Compound  Space group  Case  Method  Result  measured
In₂GaAlN₄  I4̄  -  DFT (PBEsol)  lattice constant a 4.732 Å; lattice constant c 9.280 Å; density 6.111 g/cm³; mean distance to the nearest neighbour 1.971 Å  -
BaPaO3  Pm-3m  -  DFT (PBEsol)  lattice constant a 4.440 Å; density 7.896 g/cm³; mean distance to the nearest neighbour 2.404 Å  a = 4.45 Å (cubic perovskite)
In4O4SeS  P-6m2  -1% biaxial strain in the (0001) plane  r2SCAN meta-GGA  lattice constant a 3.633 Å; lattice constant c 13.30 Å; density 6.929 g/cm³; mean distance to the nearest neighbour 2.305 Å; shortest distance from In to its first shell of neighbours 2.176 Å; longest distance from In to its first shell of neighbours 2.302 Å  -
NbSSe  P3m1  biaxially strained by +0.8% in the (0001) plane  PBE+D3(BJ)  lattice constant a 3.384 Å; lattice constant c 23.58 Å; density 5.791 g/cm³; mean distance to the nearest neighbour 2.522 Å; shortest distance from S to its first shell of neighbours 2.465 Å; longest distance from S to its first shell of neighbours 2.483 Å  -
TiWAg2S4  P3m1  at 1 GPa  DFT (PBE)  lattice constant a 3.241 Å; lattice constant c 15.74 Å; density 6.676 g/cm³; mean distance to the nearest neighbour 2.444 Å; mean distance from the Ti site to its 6 nearest neighbours 2.413 Å  -
SrCd₂As₂  P3̄m1  ε_[11̄00] = +3%, uniaxial  DFT (PBEsol)  lattice constant a 4.534 Å; lattice constant c 7.285 Å; density 6.032 g/cm³; mean distance to the nearest neighbour 2.807 Å; shortest distance from Cd to its first shell of neighbours 2.721 Å; longest distance from Cd to its first shell of neighbours 2.803 Å  unstrained SrCd2As2 (P-3m1): a = 4.46, c = 7.42 Å
ZrIr₄Zn  F4̄3m  at 6 GPa  DFT-LDA  lattice constant a 7.197 Å; density 16.49 g/cm³; mean distance to the nearest neighbour 2.684 Å; shortest distance from Zn to its first shell of neighbours 2.982 Å; longest distance from Zn to its first shell of neighbours 3.116 Å; change in volume -2.105 %  -
HfSnS3O  Cm  +1.2% uniaxial strain along [010]  r2SCAN meta-GGA  lattice constant a 8.102 Å; lattice constant b 8.579 Å; lattice constant c 7.277 Å; density 5.394 g/cm³; mean distance to the nearest neighbour 2.238 Å; shortest distance from Hf to its first shell of neighbours 1.913 Å  -
Al5P4As  I-4  -  r2SCAN meta-GGA  lattice constant a 8.714 Å; lattice constant c 5.512 Å; density 2.648 g/cm³; mean distance to the nearest neighbour 2.378 Å; shortest distance from Al to its first shell of neighbours 2.370 Å; longest distance from Al to its first shell of neighbours 2.443 Å  -
disilicon dinitride oxide (Si₂N₂O)  Cmc2₁  ε_[100] = +1%, uniaxial  DFT (PBE)  lattice constant a 9.055 Å; lattice constant b 5.530 Å; lattice constant c 4.889 Å; density 2.718 g/cm³; mean distance to the nearest neighbour 1.680 Å; shortest distance from Si to its first shell of neighbours 1.644 Å  Si2N2O (Cmc21): a = 8.872, b = 5.492, c = 4.849 Å (diffraction, on the paper's own axes); unstrained Si2N2O (sinoite, Cmc21): density = 2.84 g/cm³ (calculated density)
Ni₃Sb  Pm3̄m  -  DFT (PBEsol)  lattice constant a 3.681 Å; density 9.916 g/cm³; mean distance to the nearest neighbour 2.603 Å  -
Na₂LiClBr₂  P3m1  biaxially strained by -2% in the (0001) plane  DFT (PBE)  lattice constant a 3.975 Å; lattice constant c 10.17 Å; density 2.961 g/cm³; mean distance to the nearest neighbour 2.812 Å; shortest distance from Cl to its first shell of neighbours 2.708 Å; longest distance from Cl to its first shell of neighbours 2.830 Å  -
Ba₂SrTi₃O₉  Pmm2  ε_[010] = +1%, uniaxial  DFT (PBE)  lattice constant a 3.957 Å; lattice constant b 12.01 Å; lattice constant c 4.108 Å; density 5.527 g/cm³; mean distance to the nearest neighbour 2.080 Å; shortest distance from Ba to its first shell of neighbours 2.790 Å  -
TaWN2  Imm2  -  r2SCAN meta-GGA  lattice constant a 2.914 Å; lattice constant b 5.753 Å; lattice constant c 5.020 Å; density 15.50 g/cm³; mean distance to the nearest neighbour 2.198 Å  -
Pb2SrIrO6  Fm-3m  at 3 GPa  DFT (PBEsol)  lattice constant a 8.342 Å; density 9.041 g/cm³; mean distance to the nearest neighbour 2.135 Å; shortest distance from Sr to its first shell of neighbours 2.294 Å; longest distance from Sr to its first shell of neighbours 2.294 Å; change in volume -2.354 %  -
epsilon-indium monoselenide  -  -  PBE+D3(BJ)  lattice constant a 4.038 Å; lattice constant c 16.61 Å; density 5.487 g/cm³; mean distance to the nearest neighbour 2.662 Å  a = 4.005, c = 16.64 Å (X-ray diffraction); InSe (phase not stated): density = 5.55 g/cm³
germanium monosulfide (GeS)  R3m  -  DFT (PBEsol)  lattice constant a 3.760 Å; density 4.497 g/cm³; mean distance to the nearest neighbour 2.556 Å; shortest distance from Ge to its first shell of neighbours 2.556 Å  GeS (amorphous): density = 3.31 g/cm³ (freshly precipitated powder)
TaGe2  P6222  -  r2SCAN meta-GGA  lattice constant a 4.972 Å; lattice constant c 6.741 Å; density 11.26 g/cm³; mean distance to the nearest neighbour 2.659 Å; shortest distance from Ta to its first shell of neighbours 2.673 Å; longest distance from Ta to its first shell of neighbours 2.897 Å  a = 4.95, c = 6.74 Å (hexagonal), density = 11.392 g/cm³ (CrSi2 type, X-ray density)
Sn5STe4  I4/mmm  at 1.5 GPa  DFT (PBE)  lattice constant a 4.420 Å; lattice constant c 31.11 Å; density 6.210 g/cm³; mean distance to the nearest neighbour 3.040 Å; mean distance from the Sn site to its 6 nearest neighbours 3.124 Å  -
ZrMoTe₄  P6̄m2  biaxially strained by +3% in the (0001) plane  rev-vdW-DF2  lattice constant a 3.824 Å; lattice constant c 13.74 Å; density 6.659 g/cm³; mean distance to the nearest neighbour 2.851 Å; shortest distance from Mo to its first shell of neighbours 2.799 Å; longest distance from Mo to its first shell of neighbours 2.799 Å  -
alpha-germanium monotelluride  -  ε_[112̄0] = +0.5%, uniaxial  DFT (PBEsol)  lattice constant a 4.164 Å; lattice constant c 10.45 Å; density 6.338 g/cm³; mean distance to the nearest neighbour 2.828 Å; shortest distance from Ge to its first shell of neighbours 2.828 Å; longest distance from Ge to its first shell of neighbours 3.125 Å  unstrained GeTe (R3m): a = 4.173, c = 10.691 Å (300 K, diffraction), density = 6.14 g/cm³
EuMn₆Ga₂Sn₄  P6/mmm  -  PBE+U  lattice constant a 5.424 Å; lattice constant c 8.911 Å  -
zinc-blende germanium carbide  F4̄3m  ε_[111] = +2.4%, uniaxial  DFT (PBE)  lattice constant a 4.638 Å; density 5.639 g/cm³; mean distance to the nearest neighbour 2.000 Å; shortest distance from C to its first shell of neighbours 2.000 Å; longest distance from C to its first shell of neighbours 2.032 Å; mean transverse strain -0.220 %  -
MnVAs2Br2  Pm  at 1.5 GPa  DFT (PBEsol)  lattice constant a 5.690 Å; lattice constant b 3.395 Å; lattice constant c 6.036 Å; density 5.918 g/cm³; mean distance to the nearest neighbour 2.419 Å; shortest distance from As to its first shell of neighbours 2.345 Å  -
WMo₂S₄TeSe  -  2D sheet  DFT (PBEsol)  lattice constant a 3.226 Å; lattice constant b 16.62 Å; mean distance to the nearest neighbour 2.435 Å; height between the outermost atoms 3.700 Å  -
Cu₂TeSe  P6̄m2  -  DFT (PBEsol)  lattice constant a 4.122 Å; lattice constant c 17.87 Å; density 6.322 g/cm³; mean distance to the nearest neighbour 2.439 Å  -
Ga2InN3  P-3m1  -1% uniaxial strain along [11-20]  DFT (PBE)  lattice constant a 3.129 Å; lattice constant c 7.700 Å; density 7.594 g/cm³; mean distance to the nearest neighbour 2.171 Å; shortest distance from In to its first shell of neighbours 2.305 Å; longest distance from In to its first shell of neighbours 2.306 Å  -
Li2NiAlO4  C2/m  +0.75% biaxial strain in the (001) plane  DFT (PBEsol)  lattice constant a 9.691 Å; lattice constant b 2.864 Å; lattice constant c 4.836 Å; density 4.119 g/cm³; mean distance to the nearest neighbour 1.930 Å; shortest distance from Ni to its first shell of neighbours 1.913 Å  -
YFe₄Al₈  I4/mmm  biaxially strained by -1.6% in the (001) plane  DFT (PBEsol)  lattice constant a 8.478 Å; lattice constant c 5.005 Å; density 4.876 g/cm³; mean distance to the nearest neighbour 2.536 Å; shortest distance from Al to its first shell of neighbours 2.474 Å; longest distance from Al to its first shell of neighbours 3.159 Å  unstrained YFe4Al8 (CeMn4Al8 type (ordered ThMn12), I4/mmm): a = 8.72, c = 5.04 Å (X-ray diffraction)
InAlPAs  Pmm2  -  DFT (PBE)  lattice constant a 4.105 Å; lattice constant b 4.134 Å; lattice constant c 5.842 Å; density 4.149 g/cm³; mean distance to the nearest neighbour 2.476 Å; shortest distance from As to its first shell of neighbours 2.485 Å  -
CaBeTiPb₂  P4/nmm  -  DFT (PBE)  lattice constant a 4.494 Å; lattice constant c 11.74 Å; density 7.164 g/cm³; mean distance to the nearest neighbour 2.789 Å  -
Ta₅W₂C₇  R3̄m  -  r2SCAN meta-GGA  lattice constant a 3.137 Å; lattice constant c 53.73 Å; density 14.76 g/cm³; mean distance to the nearest neighbour 2.205 Å; shortest distance from C to its first shell of neighbours 2.161 Å; longest distance from C to its first shell of neighbours 2.241 Å  -